Simulation summary

crystal  symmetry  system  method  remark  result  observed
PdCu<sub>6</sub>Ge  No. 187  -  DFT (PBEsol)  -  DOS within ~0.2 eV of E<sub>F</sub> 0.294 states/eV per atom  -
UIr<sub>3</sub>B<sub>2</sub>  No. 191  +1% axial strain in the [0001] direction  OFR2  -  DOS within ~0.2 eV of E<sub>F</sub> 0.719 states/eV per atom; degree of spin polarisation around E<sub>F</sub> 64.77 %; maximum local spin moment 1.997 Bohr magnetons  -
GeSn<sub>8</sub>C  No. 160  -  DFT (r2SCAN)  -  density ρ 5.695 g/cm³; mean nearest-neighbor separation 2.602 Å; a-axis length 4.379 Å; lattice constant c 54.48 Å; first-shell ⟨d⟩ at the Sn site 2.730 Å  -
NaYO2  R-3m  -  GW (G₀W₀@PBEsol)  -  calculated band gap 6.26 eV  -
Ni<sub>2</sub>AgS<sub>4</sub>  No. 10  -2.4% biaxial strain parallel to (001)  DFT (r2SCAN)  -  average volume per atom 16.7 A^3/atom  -
HfSnPtSe<sub>6</sub>  No. 156  fixed HfSnPtS<sub>6</sub> cell  DFT (LDA)  -  DOS within ~0.2 eV of E<sub>F</sub> 0.159 states/eV per atom  -
MgMoN<sub>2</sub>  No. 166  -  r2SCAN+D3(BJ)  -  average volume per atom 9.7 A^3/atom  MgMoN2 (P63/mmc): volume 9.68 Å³/atom (298 K, diffraction)
GdPtPO  No. 129  -  LDA (VWN)  -  DOS within ~0.2 eV of E<sub>F</sub> 0.427 states/eV per atom; degree of spin polarisation around E<sub>F</sub> -23.53 %; maximum local spin moment 6.849 Bohr magnetons  -
Sr2IrPt3In4  P-4m2  -  DFT (r2SCAN)  -  DOS within ~0.2 eV of E<sub>F</sub> 0.452 states/eV per atom  -
FeCo<sub>2</sub>Ga  No. 225  -  PBEsol+DMFT  -  calculated band gap 0.00 eV  band gap 0 eV (metallic, no gap)
AuSn<sub>2</sub>Sb<sub>3</sub>  No. 8  ordered Cm structure  r2SCAN+D3(BJ)  doubtful: it includes the strain energy of another functional's geometry  enthalpy of formation 0.04 eV per atom  -
Ag<sub>12</sub>CuIn<sub>3</sub>  No. 123  -  DFT (r2SCAN)  -  a-axis length 4.151 Å; lattice constant c 16.49 Å; density ρ 9.951 g/cm³; mean nearest-neighbor separation 2.886 Å; minimum distance from Cu to its nearest neighbors 2.803 Å; longest Cu bond length in the first coordination shell 2.935 Å  -
arsenic monosulfide (AsS)  No. 36  -  r2SCAN+rVV10  doubtful: it includes the strain energy of another functional's geometry  enthalpy of formation 0.09 eV per atom  AsS (P21/c): formation enthalpy -34.5 kJ/mol (at 298 K, by fluorine bomb calorimetry)
TiCo<sub>4</sub>Al<sub>3</sub>  No. 123  -  DFT (PBEsol)  -  enthalpy of formation -0.61 eV per atom  -
C<sub>10</sub>H<sub>6</sub>O<sub>6</sub>  No. 15  under 1.5 GPa pressure  HISS  -  calculated minimum vertical band gap 3.420 eV  -
Bi<sub>3</sub>O<sub>4</sub>At  No. 123  -  LC-ωPBE  -  strong-absorption edge at α = 10 × 10⁴ cm⁻¹ 6.827 eV; R at 589 nm 12.61 %; refractive index at 589 nm 2.101; Im(ñ) at 589 nm 0.000; refractive index at 193 nm 2.570; Im(ñ) at 193 nm 0.000  -
MnBO3  R-3c  -  HSEsol  -  calculated band gap 0.00 eV  -
MnFeCo20Pd2  Amm2  -  DFT (PBEsol)  -  density ρ 9.573 g/cm³; mean nearest-neighbor separation 2.431 Å; a-axis length 12.12 Å; cell parameter along the b axis 5.004 Å; lattice constant c 8.596 Å; average Pd-site bond length (12 nearest neighbors) 2.523 Å  -
Ta<sub>2</sub>Pd<sub>3</sub>Au<sub>4</sub>  No. 12  -  DFT (r2SCAN)  -  density ρ 16.61 g/cm³; mean nearest-neighbor separation 2.778 Å; a-axis length 9.127 Å; cell parameter along the b axis 3.938 Å; lattice constant c 8.614 Å; lattice angle β of the conventional cell 108.5 °  -
VFeCoAg  No. 47  -  DFT (PBEsol)  doubtful  VRH Poisson's ratio 0.272; longitudinal acoustic velocity (polycrystalline average) 5.823 km s⁻¹; polycrystalline transverse sound velocity 3.259 km s⁻¹; elastic Debye temperature θ<sub>D</sub> 466.9 K  -
Ti<sub>4</sub>Ru<sub>2</sub>NiAl<sub>9</sub>  No. 99  -  DFT (r2SCAN)  -  bulk modulus 141 GPa  -
PuRhGa  No. 189  -  hybrid DFT (HSE06)  not the ground state  calculated band gap 0.00 eV  -
CsTlSnF6  P312  -  SevenNet-l3i5 (machine-learned potential)  -  arithmetic mean of the Voigt and Reuss shear moduli 4.92 GPa; E<sub>Hill</sub> 13.36 GPa; elastic constant C<sub>11</sub> 31.47 GPa; elastic constant C<sub>12</sub> 24.54 GPa; elastic constant C<sub>13</sub> 9.78 GPa; elastic constant C<sub>33</sub> 13.29 GPa  -
Mg8SeTe7  Pmm2  -  DFT (PBEsol)  -  polycrystalline transverse sound velocity 1.789 km s⁻¹; elastic Debye temperature θ<sub>D</sub> 188.0 K  -